First-principles data

DFT (r2SCAN) run on Mn3Sn (space group P63/mmc) finished: largest single-site spin moment (m_max) = 2.792 μB [experiment: ordered moment = 3 μB (for Mn, by neutron diffraction)]
DFT-PBEsol run on MgGaN (space group P4/nmm), (1 0 0) surface plane, 7.9 Å thin film finished: DOS near E_F (about ±0.2 eV) = 0.191 states/eV per atom
DFT-PBE run on Hf2TiN3 (space group I4/mmm) finished: lattice parameter a = 3.160 angstrom, unit-cell edge length c = 13.46 angstrom, calculated density = 11.04 g/cm3, mean nearest-neighbour (NN) spacing = 2.193 angstrom, shortest interatomic contact = 2.150 angstrom
DFT-PBE run on InAuS3 (space group Cc) finished: average volume per atom = 25.0 A^3/atom
DFT-PBEsol run on HfCo2 (space group Fd-3m) finished: lattice parameter a = 6.769 angstrom [experiment: a = 6.908 Å (MgCu2 type)]
DFT (r2SCAN) run on AgIn (space group Pm), Cd substituting for Ag (next to 6 Ag and 6 In), x_Cd = 10% finished: lattice parameter a = 6.024 angstrom, b lattice parameter = 4.570 angstrom, unit-cell edge length c = 8.378 angstrom, ⟨d⟩ from the doped site to its 12 NNs = 3.125 angstrom, atomic volume change ΔΩ/Ω_0 = 2.001 %
PET-OMat-S (machine-learned potential) run on ordered In0.5Al0.5Sb (space group P-4m2), neutral Sb-site vacancy, referenced to the elemental phases, 32 atoms per supercell, biaxial ε_∥ = +1% in (001) finished: E_f = 2.38 eV
DFT-PBEsol run on MnP-type platinum silicide, (0 0 1) surface plane, 11.8 Å thin film finished: surface energy per unit area = 1.73 J/m^2
MACE-MPA-0 (machine-learned potential) run on Mo6CoNiB6 (space group C2/m) finished: average volume per atom = 10.3 A^3/atom
DFT (r2SCAN) run on ordered Hf0.5Zr0.5N (space group C2/m), (0 1 0) surface plane, 6.5 Å thin film (remark: doubtful: it includes the strain energy of another functional's geometry) finished: surface energy per unit area = 2.92 J/m^2
DFT-PBEsol run on HfZrH4 (space group C2/m), (010) surface, 7.0 Å film finished: DOS near E_F (about ±0.2 eV) = 0.333 states/eV per atom
DFT-PBEsol run on RhAl3 (space group Pm-3m), neutral Al-on-Rh antisite, 32-atom cell, Rh-rich finished: E_f = 2.92 eV
DFT-PBE run on NiCuAl (space group Imm2), (0 1 0) surface plane, 6.6 Å thin film finished: mean nearest-neighbour (NN) spacing = 2.461 angstrom, vertical distance between the film's topmost and bottommost nuclei = 4.823 angstrom, shortest interatomic contact = 2.424 angstrom
DFT (r2SCAN) run on TaVO5 (space group P21/m), (010) surface, 5.6 Å film finished: VBM depth below vacuum = 7.25 eV
PBEsol+D3(BJ) run on Ga4Al2As5Sb (space group Pm), Te substituting for Sb, sublattice concentration 1/4 (remark: doubtful: it includes the strain energy of another functional's geometry) finished: substitution energy = -0.13 eV
DFT-PBEsol run on SnPb2Si3Ge6 (space group P31m), (10-10) surface, 12.4 Å film finished: E_vac − E_F = 3.99 eV
DFT-PBEsol run on HfZr3S8 (space group Pm) finished: lattice parameter a = 6.494 angstrom, b lattice parameter = 3.743 angstrom, unit-cell edge length c = 9.670 angstrom
rev-vdW-DF2 run on δ-hafnium mononitride, neutral B interstitial defect, 32-atom host supercell, N-rich regime (remark: doubtful: it includes the strain energy of another functional's geometry) finished: E_f = 4.06 eV
DFT (r2SCAN) run on Ag2CuSn (space group Pmn21) finished: formation energy = 0.08 eV/atom
DFT-PBEsol run on In3PAs2 (space group P3m1), (11-20) surface plane, 8.5 Å thin film finished: electron affinity χ = 4.03 eV
SevenNet-l3i5 (machine-learned potential) run on Ca3CdO4 (space group P4/mmm) finished: average volume per atom = 14.0 A^3/atom
MACE-MPA-0 (machine-learned potential) run on MgCdZnO3 (space group P3m1), (11-20) surface plane, 4.6 Å thin film finished: surface energy per unit area = 1.24 J/m^2
r2SCAN+D3(BJ) run on HfZr2S2Se2Te2 (space group C2), Sb substituting for Zr (site 1 of 2), sublattice concentration 1/6 finished: lattice parameter a = 6.617 angstrom, b lattice parameter = 11.58 angstrom, unit-cell edge length c = 6.334 angstrom, ⟨d⟩ from the doped site to its 6 NNs = 2.815 angstrom, atomic volume change ΔΩ/Ω_0 = -0.634 %
DFT-PBE run on HfZr6C2N5 (space group P1), neutral N-site vacancy (site 5 of 5), 28-atom supercell, referenced to the pure elements finished: E_f = 3.03 eV